Calculated properties

According to SevenNet-0 (machine-learned potential), W3Ti2 [I4/mmm] has a volume per atom of 16.0 Å³ per atom.
According to EDIP (force field), hexagonal diamond Si [P63/mmc] has a volume per atom of 20.0 Å³ per atom. Measurements on Si (Fd-3m) find a volume of 20.02 Å³/atom (300 K, diffraction).
At the CHGNet 0.3.0 (machine-learned potential) level, NbW [P4/nmm] (2 + 2 superlattice) shows a volume per atom of 17.2 Å³ per atom.
According to DFT (LDA), altaite (PbTe) has a volume per atom of 32.4 Å³ per atom. As measured, it has a volume of 33.60 Å³/atom (diffraction).
According to DFT (LDA), Ti₂CSn MAX phase has a volume per atom of 14.3 Å³ per atom.
According to DFT (LDA), stishovite (SiO₂) (P = 8 GPa) has a volume per atom of 7.5 Å³ per atom. As measured, SiO2 (P42/mnm) at ambient pressure has a volume of 7.75 Å³/atom (diffraction).
At the PET-OMAD-S (machine-learned potential) level, AlN (P = 1.5 GPa) shows a volume per atom of 10.4 Å³ per atom. Experimentally, AlN (P63mc) at ambient pressure has a volume of 10.43 Å³/atom (diffraction).
At the DFT (LDA) level, zinc-blende GaAs [F-43m] (+2.4% uniaxial strain along [110]) shows a volume per atom of 22.5 Å³ per atom. As measured, unstrained GaAs (F-43m) has a volume of 22.59 Å³/atom (diffraction).
According to PET-MAD-S 1.6 (machine-learned potential), Si2As2O [Cmc21] has a volume per atom of 20.4 Å³ per atom.
At the PET-MAD-S 1.6 (machine-learned potential) level, TiAl [P2/m] shows a volume per atom of 16.2 Å³ per atom.
At the DFT (PBE) level, SrHgO₂ [#166] shows a volume per atom of 21.4 Å³ per atom. Experimentally, SrHgO2 (P3221) has a volume of 20.14 Å³/atom (diffraction).
According to PET-OMat-S (machine-learned potential), ordered Ta₀.₅Nb₀.₅Si [#225] has a volume per atom of 15.8 Å³ per atom.
At the DFT (PBE) level, B1 CaSe shows a volume per atom of 26.4 Å³ per atom.
At the SevenNet-l3i5 (machine-learned potential) level, zinc-blende BP [F-43m] shows a volume per atom of 11.7 Å³ per atom. Experiment gives BP (F-43m) a volume of 11.77 Å³/atom (diffraction).
According to PBE+D3(BJ), CdTe has a volume per atom of 35.0 Å³ per atom. Experimentally, CdTe (F-43m) has a volume of 34.01 Å³/atom (diffraction).
At the DFT (PBEsol) level, AgZn₂ [#140] shows a volume per atom of 16.5 Å³ per atom.